HgSnS₂ (P3m1)
functional: DFT-LDA
remark: doubtful: it relaxed to a cell whose proportions differ from the given one's by over 8%
lowest ω_opt(Γ) (< 0 if imaginary): 22.27 1/cm

Zn₂Cd₄Se₃STe₂ (C2)
functional: HSE06 hybrid DFT
lowest ω_opt(Γ) (< 0 if imaginary): 41.87 1/cm

Ag₂AuPd₅ (P2/m)
functional: HISS
lowest ω_opt(Γ) (< 0 if imaginary): 55.67 1/cm

SrPbSb2O4Cl2 (Amm2)
functional: DFT-LDA
lowest ω_opt(Γ) (< 0 if imaginary): 83.02 1/cm

CsK2P (Fm-3m), on the lattice of RbK2P
functional: GGA-PBEsol
lowest ω_opt(Γ) (< 0 if imaginary): 76.06 1/cm
average high-frequency dielectric constant: 6.995
orientationally averaged refractive index in the long-wavelength limit: 2.645
signed birefringence (n_ε − n_ω): 0.000

AgMo₃ (Pm3̄n)
functional: HSE06 hybrid DFT
lowest ω_opt(Γ) (< 0 if imaginary): 90.09 1/cm

Sn₂Si₃C₃ (Pm)
functional: PET-OMat-S (machine-learned potential)
lowest ω_opt(Γ) (< 0 if imaginary): 66.74 1/cm

stannite SnCu₂BeS₄
functional: GGA-PBEsol
lowest ω_opt(Γ) (< 0 if imaginary): 80.09 1/cm

rutile vanadium(IV) oxide (P4₂/mnm)
functional: r2SCAN meta-GGA
lowest ω_opt(Γ) (< 0 if imaginary): -292.4 1/cm

YClBr₂ (C2/m), +2.25% biaxial strain in the (001) plane, other dimensions held
functional: rVV10
lowest ω_opt(Γ) (< 0 if imaginary): 38.12 1/cm

YZrPb (P4/nmm)
functional: optB88-vdW
lowest ω_opt(Γ) (< 0 if imaginary): 55.52 1/cm

lithium chloride (P6₃/mmc)
functional: r2SCAN meta-GGA
lowest ω_opt(Γ) (< 0 if imaginary): 77.17 1/cm
average high-frequency dielectric constant: 2.483
orientationally averaged refractive index in the long-wavelength limit: 1.576
signed birefringence (n_ε − n_ω): 0.049
observed: LiCl (Fm-3m): electronic permittivity 2.78, refractive index 1.662 (at 589 nm, 298 K)

FeV₅ (Cmmm)
functional: MACE-MPA-0 (machine-learned potential)
lowest ω_opt(Γ) (< 0 if imaginary): 202.6 1/cm

trigonal elemental selenium, +3.38% shear strain between [0001] and [1-100]
functional: PET-MAD-S 1.6+D3(BJ) (machine-learned potential)
lowest ω_opt(Γ) (< 0 if imaginary): 94.10 1/cm

AlYSc₂N₄ (P3m1)
functional: LDA+SOC
lowest ω_opt(Γ) (< 0 if imaginary): 136.0 1/cm

magnesium molybdate (Cmcm)
functional: optPBE-vdW
lowest ω_opt(Γ) (< 0 if imaginary): 112.4 1/cm